DFT (PBEsol) run on orthorhombic V2O5 [Pmmn, no. 59], +3% biaxial strain in the (100) plane (remark: without LO-TO splitting) finished: highest optical phonon frequency at Γ = 1038 cm-1 [experiment: unstrained V2O5 (layered V2O5 (PDF 41-1426), Pmmn): highest zone-centre phonon 996 cm⁻¹ (powder, operando Raman spectroscopy)]
r²SCAN+SOC run on Ca2Cu2In [Immm] finished: E_form = -0.30 eV per atom
PBEsol0 run on AlCrSe3 [Cmc21, no. 36] finished: calculated bandgap energy = 1.82 eV
MACE-MPA-0+D3(BJ) (machine-learned potential) run on HSbS2 [C2/m], +2.4% biaxial strain in the (010) plane finished: lowest zone-center optical phonon frequency (negative if imaginary) = 47.02 cm-1
hybrid DFT (HSE06) run on AlInO3 [Pm-3m, no. 221], on the lattice of LaAlO3 finished: calculated bandgap energy = 0.00 eV
MACE-MPA-0 (machine-learned potential) run on YK2O6I [Fm-3m, no. 225], +3% biaxial strain in the (001) plane, other dimensions held finished: lowest zone-center optical phonon frequency (negative if imaginary) = 104.8 cm-1
DFT-LDA run on ScInN2 [P-3m1] (remark: doubtful: it includes the strain energy of another functional's geometry) finished: E_form = -1.17 eV per atom
DFT (r2SCAN) run on ZnLi2Cl2Br2 [Cmmm, no. 65] finished: cell volume per atom = 21.0 Å^3/atom